[r2SCAN] chrome carbide (space group Cmcm): atomic volume = 9.2 A^3/atom [expt.: Cr3C2 (Pnma): volume = 9.02 Å³/atom (diffraction)]
[r2SCAN+U] FeF3 (space group Pmmn): calculated bandgap energy = 0.32 eV
[r2SCAN+U] Fe3O2(BO3) (space group P2/m): formation energy = -1.91 eV atom⁻¹
[r2SCAN+rVV10] Mg3SbP (space group P4/nmm): density ρ = 3.21 g/cm^3, ΔE vs. competing phases = 133 meV per atom, E_coh = 2.88 eV atom⁻¹
[r2SCAN+rVV10] RuIrO5 (space group Cc): atomic volume = 10.4 A^3/atom
[r2SCAN] RaRhCuH6 (space group P21/c): magnetization M = 0.00 μ_B/atom
[r2SCAN] YZrO2N (space group Pna21): shear modulus μ = 98 GPa, Young's modulus E = 251 GPa
[r2SCAN] Co4Pt5Sb (space group P4/m): formation energy = -0.13 eV atom⁻¹
[r2SCAN+rVV10] PbAu2O5 (space group Cmcm): atomic volume = 13.7 A^3/atom
[r2SCAN] Sc2Co3Ru (space group R-3m), no spin: density ρ = 7.37 g/cm^3, E_coh = 4.95 eV atom⁻¹, density of states at the Fermi energy = 1.166 per eV per atom
[r2SCAN+U] CoCrZrO5 (space group P-1): atomic volume = 10.5 A^3/atom
[r2SCAN] Ge (space group R-3c): atomic volume = 20.8 A^3/atom [expt.: Ge (Fd-3m): volume = 22.63 Å³/atom (diffraction)]
[r2SCAN+U] Al2VO4 (space group Pma2): ΔE vs. competing phases = 38 meV per atom
[r2SCAN] Au2Al3Si5 (space group P2/c): formation energy = -0.17 eV atom⁻¹
[r2SCAN] RuB3 (space group P-3m1): atomic volume = 8.3 A^3/atom
[r2SCAN+DMFT at 600 K with a fixed double counting] L12 Ni3Ge (space group Pm-3m), double counting: fixed, bands: r2scan, kelvin: 600: relative DMFT spectral weight of the magnetic ions at the poorer gap edge (taken as 0 for no gap or a gap set by a wide band) = 0.00 %